According to PET-OMat-S (machine-learned potential), C14 Laves phase Cr2Ti has a volume of 13.4 Å³/atom. In the lab, Cr2Ti (P63/mmc) shows a volume of 14.05 Å³/atom (diffraction).
According to PBEsol, SnGeSe2 [C2] has a volume of 24.1 Å³/atom.
At the r²SCAN level, Cu2YMg [P6_3/mmc, #194] (under 5 GPa pressure) shows a volume of 17.5 Å³/atom.
At the PBEsol level, Sn5MnV2Si [C2, #5] (+1.2% equibiaxial strain in (001)) (remark: doubtful) shows a volume of 18.4 Å³/atom.
At the r²SCAN level, Pd6CoNi2Sn3 [C2/m] shows a volume of 15.2 Å³/atom.
According to r2SCAN+rVV10, Ge2TeSe6 [C2/m, #12] (-0.8% equibiaxial strain in (010)) has a volume of 24.3 Å³/atom.
According to PET-OMat-S (machine-learned potential), Co8Fe [I4/mmm, #139] ([100] axis strained uniaxially by +2%) has a volume of 11.1 Å³/atom.
According to MACE-MPA-0 (machine-learned potential), Pd3Pt4Fe [I4/mmm, #139] has a volume of 15.1 Å³/atom.
According to rVV10, MoTa4Se10 [Cm, #8] has a volume of 22.5 Å³/atom.
At the PET-OMat-S (machine-learned potential) level, Pt3Pd3Ge8 [Pm, #6] (75% unlike-species pairs, Pm ordering) shows a volume of 18.2 Å³/atom.
At the PET-MAD-S 1.6 (machine-learned potential) level, In3AgAu3Pd2 [P-62m, #189] (under 2.5 GPa pressure) shows a volume of 18.0 Å³/atom.
According to PBEsol, CuNpCsS3 [Cmcm, #63] ([010] axis strained uniaxially by +2%) has a volume of 25.2 Å³/atom. In the lab, unstrained CuNpCsS3 (Cmcm) shows a volume of 25.55 Å³/atom (100 K, diffraction).